Computed values

TaNb3S8 (space group P2/m) / LDA / theoretical E_gap 0.00 eV
Fe3Pt2Pd3Ni4 (space group P2/m) / PBEsol / theoretical E_gap 0.00 eV
ordered Al0.75Sc0.25N (space group #215) / B3LYP / theoretical E_gap 5.04 eV
wurtzite AlSb / GW (G0W0 from PBE) / theoretical E_gap 1.73 eV [experiment: AlSb (phase not stated): band gap = 1.6 eV (indirect, conduction minimum near X)]
Ag2YInTe4 (space group #82) / GW (G0W0 from PBE) / theoretical E_gap 1.77 eV
zinc-blende AlAs (space group F-43m), -1.5% biaxial strain in the (001) plane / PBE+D3(BJ) / theoretical E_gap 1.32 eV [experiment: unstrained AlAs (F-43m): band gap = 2.16 eV]
ordered PbS0.5Se0.5 (space group #25) / PBE / theoretical E_gap 0.48 eV [experiment: PbS0.5Se0.5 (alloy, Fm-3m): band gap = 0.33 eV (300 K)]
ScSr2TaO6 (space group #25), +1% uniaxial strain along [100] / PBE / theoretical E_gap 1.43 eV
β-Sn3N4 (space group #176) / PBEsol (remark: doubtful: the gap is so narrow that the bands may be crossed or inverted) / theoretical E_gap 0.10 eV [experiment: Sn3N4 (Fd-3m): band gap = 1.6 eV (powder, soft X-ray absorption and emission spectroscopy)]
TaVO5 (space group #10), at 10 GPa / GLLB-SC / theoretical E_gap 1.50 eV
HgBrI (space group P-4m2) / PBE+D3(BJ) / theoretical E_gap 0.86 eV [experiment: HgBrI (alloy, Cmc21): band gap = 2.7 eV (approximate absorption edge from UV-vis diffuse reflectance)]
WSSe (space group #187) / PBE+D3(BJ) / theoretical E_gap 0.33 eV [experiment: WSSe (P3m1): optical gap = 1.89 eV (film, 1 layer, 4 K, reflectance contrast and photoluminescence)]
chalcopyrite ZnGeP2, +1.5% uniaxial strain along [001] / HSE06@PBE / theoretical E_gap 1.86 eV [experiment: unstrained ZnGeP2 (I-42d): band gap = 2.0 eV (single crystal, absorption edge and electroreflectance)]
NiLiF3 (space group Pm-3m) / HSE06 (remark: doubtful) / theoretical E_gap 0.00 eV
rutile NiF2 (space group P42/mnm) / r2SCAN+rVV10 / theoretical E_gap 2.98 eV [experiment: band gap = 9.0 eV]
cubic CaZrO3 (space group #221) / rSCAN / theoretical E_gap 3.82 eV
ordered PbSn0.5Ge0.5 (space group #115) / PBEsol / theoretical E_gap 0.00 eV
MgO, at 20 GPa / HSE06 / theoretical E_gap 7.62 eV [experiment: MgO (Fm-3m) at ambient pressure: band gap = 7.7 eV (approximate)]
Mn2MgF6 (space group #164) / PBEsol (remark: not the ground state) / theoretical E_gap 1.96 eV
Mo2S3Se (space group Cm) / optB86b-vdW / theoretical E_gap 0.71 eV [experiment: Mo2S3Se (alloy, P63/mmc): optical gap = 1.79 eV (1 layer, photoluminescence)]
NiBr2, two-dimensional crystal, on the lattice of NiCl2 / HSE06 / theoretical E_gap 3.00 eV
W2ReO9 (space group #164), +1.6% biaxial strain in the (0001) plane / PBEsol / theoretical E_gap 0.00 eV
As4PI (space group #99) / rev-vdW-DF2 / theoretical E_gap 0.00 eV
Ni3Pd (space group #225) / PBEsol / theoretical E_gap 0.00 eV